{"formula": "In3AlN4", "sg": "P3m1", "xc": "DFT (PBEsol)", "calculated Eg [eV]": 0.22}
{"formula": "tetragonal MgZnO2", "sg": "P-4m2, no. 115", "xc": "PET-OMAD-S (machine-learned potential)", "K0 [GPa]": 129}
{"formula": "ZrN", "sg": "Fm-3m", "case": "on the lattice of InN", "observed": "unstrained ZrN (Fm-3m): C11 471 GPa (295 K, neutron scattering), C12 88 GPa (295 K, neutron scattering); unstrained ZrN (fcc, Fm-3m): Young's modulus 510 GPa; unstrained ZrN (rock salt, Fm-3m): shear modulus 153 GPa (average shear modulus)", "xc": "DFT (r2SCAN)", "DOS within ~0.2 eV of EF [states/eV per atom]": 0.342, "average Fermi velocity [10⁵ m/s]": 10.05, "Hill shear modulus [GPa]": 141.9, "VRH-averaged elastic modulus E [GPa]": 349.6, "elastic modulus C11 [GPa]": 451.6, "elastic modulus C12 [GPa]": 99.67}
{"formula": "orthorhombic PbHf3C2Ge2", "sg": "Cmm2, no. 35", "xc": "PET-MAD-S 1.6 (machine-learned potential)", "frequency of the lowest Γ-point optical mode (negative values denote imaginary frequencies) [cm⁻¹]": 31.42}
{"formula": "forsterite (Mg2SiO4)", "sg": "Pnma", "case": "at 4.5 GPa", "observed": "Mg2SiO4 (Pnma) at ambient pressure: volume 10.37 Å³/atom (diffraction)", "xc": "PET-OMat-S (machine-learned potential)", "atomic volume [Å3/atom]": 10.3}
{"formula": "trigonal ZrSi3O8", "sg": "P3, no. 143", "case": "-0.8% uniaxial strain parallel to [0001]", "xc": "RPBE", "calculated smallest direct gap [eV]": 5.309}
{"formula": "half-Heusler lithium zinc phosphide", "observed": "volume 16.08 Å³/atom (diffraction)", "xc": "PET-OMat-S (machine-learned potential)", "atomic volume [Å3/atom]": 15.8}
{"formula": "trigonal Sc2Ge2Te5", "sg": "P-3m1, no. 164", "case": "+3% uniaxial strain parallel to [1-100]", "xc": "PBEsol0", "calculated smallest direct gap [eV]": 1.526}
{"formula": "rhombohedral La2ScAlO6", "sg": "R-3, no. 148", "case": "biaxial ε∥ = -1%, (0001) plane", "xc": "DFT (PBEsol)", "atomic volume [Å3/atom]": 11.8}
{"formula": "double perovskite Ba2NiMoO6", "sg": "Fm-3m", "xc": "SevenNet-0 (machine-learned potential)", "remark": "not the ground state; without LO-TO splitting", "ω_max(Γ) [cm⁻¹]": 749}
{"formula": "rhombohedral AlCu", "sg": "R-3m, no. 166", "case": "biaxial ε∥ = -1%, (0001) plane", "observed": "unstrained AlCu (C2/m): volume 14.03 Å³/atom (diffraction)", "xc": "MACE-MPA-0 (machine-learned potential)", "atomic volume [Å3/atom]": 13.5}
{"formula": "monoclinic TaNbC2", "sg": "P2/m, no. 10", "xc": "DFT (PBEsol)", "volumetric mass density [g/cm³]": 11.26, "avg. NN distance rNN [Å]": 2.222}
{"formula": "trigonal TiNb2MoN4", "sg": "P-3m1, no. 164", "case": "(0001) biaxial strain, ε∥ = -1.5%, ε⊥ = 0", "xc": "PET-OMat-S (machine-learned potential)", "E_strained − E_unstrained [meV atom⁻¹]": 10.55, "average in-plane normal stress (+ tensile, − compressive) [GPa]": -11.10}
{"formula": "Ba2TiNbO6", "sg": "P4/mmm", "xc": "DFT (PBE)", "DOS within ~0.2 eV of EF [states/eV per atom]": 0.225}
{"formula": "orthorhombic LaNiSi2", "sg": "Cmcm, no. 63", "xc": "DFT (PBE)", "a [Å]": 4.228, "unit cell dimension b [Å]": 16.64, "c-axis length [Å]": 4.116, "volumetric mass density [g/cm³]": 5.819, "avg. NN distance rNN [Å]": 2.548}
{"formula": "LiRu6P4", "sg": "P-6m2", "xc": "DFT (PBE)", "frequency of the lowest Γ-point optical mode (negative values denote imaginary frequencies) [cm⁻¹]": 99.77}
{"formula": "trigonal SnSi4C5", "sg": "P3m1, no. 156", "case": "+1% uniaxial strain parallel to [0001]", "xc": "MACE-MPA-0 (machine-learned potential)", "atomic volume [Å3/atom]": 11.7}
{"formula": "orthorhombic GeSiO4", "sg": "Cmmm, no. 65", "case": "+2% axial strain along [001] at fixed cross-section", "xc": "rigid-ion Morse (force field)", "E_strained − E_unstrained [meV atom⁻¹]": 6.047, "σ_uniaxial (tensile > 0) [GPa]": 10.60}
{"formula": "IrCu", "sg": "P-6m2", "case": "-1.5% uniaxial strain along [1-100]", "xc": "DFT (PBEsol)", "atomic volume [Å3/atom]": 13.0}
{"formula": "L11 NiCu", "sg": "R-3m, no. 166", "xc": "MEAM (force field)", "atomic volume [Å3/atom]": 11.3}
{"formula": "Hf2Ta3WC6", "sg": "Cm", "case": "+1% biaxial strain in the (001) plane", "xc": "DFT (PBE)", "a [Å]": 14.04, "unit cell dimension b [Å]": 3.224, "c-axis length [Å]": 6.343, "volumetric mass density [g/cm³]": 13.76, "avg. NN distance rNN [Å]": 2.242, "minimum distance from Hf to its nearest neighbors [Å]": 2.258}
{"formula": "tetragonal IrCoAl2", "sg": "P4/mmm, no. 123", "case": "+3.6% uniaxial strain parallel to [001]", "xc": "DFT (PBEsol)", "total magnetic moment per atom [μB/atom]": 0.07}
{"formula": "HfNb6N7", "sg": "R-3m", "xc": "DFT (PBEsol)", "E_f [eV/atom]": -1.32}
{"formula": "K3NbO8", "sg": "I-42m", "case": "+3.6% biaxial strain in the (100) plane, other dimensions held", "xc": "DFT (r2SCAN)", "E_strained − E_unstrained [meV atom⁻¹]": 7.936, "average in-plane normal stress (+ tensile, − compressive) [GPa]": 2.537}
{"formula": "MgGeAs2", "sg": "P3m1", "xc": "SCAN", "E_f [eV/atom]": -0.20}
{"formula": "orthorhombic silica", "sg": "C222_1, no. 20", "case": "+3% axial strain along [001] at fixed cross-section", "observed": "unstrained SiO2 (P42/mnm): optical gap 8.75 eV (single crystal, 290 K, optical absorption threshold)", "xc": "DFT (LDA)", "calculated smallest direct gap [eV]": 6.345}
{"formula": "rhombohedral Bi2RuFeO6", "sg": "R3, no. 146", "xc": "DFT (PBEsol)", "atomic volume [Å3/atom]": 12.1}
{"formula": "Sc2O3", "sg": "R3m", "case": "+2.4% uniaxial strain along [11-20], other dimensions held", "observed": "unstrained Sc2O3 (Ia-3): band gap 5.7 eV", "xc": "DFT (PBEsol)", "calculated Eg [eV]": 2.90}
{"formula": "tetragonal magnesium metagermanate", "sg": "I4/mcm, no. 140", "xc": "DFT (LDA)", "remark": "doubtful", "hole effective mass (harmonic mean over directions) [m_e]": 2.136}
{"formula": "tetragonal Ge5S4Se", "sg": "I4/mmm, no. 139", "xc": "DFT (LDA)", "atomic volume [Å3/atom]": 19.1}
{"formula": "hexagonal Ti3P2S3", "sg": "P-62m, no. 189", "xc": "DFT (PBEsol)", "atomic volume [Å3/atom]": 16.2}
{"formula": "hexagonal TaMoN2", "sg": "P-6m2, no. 187", "xc": "revTPSS", "E_f [eV/atom]": -0.73}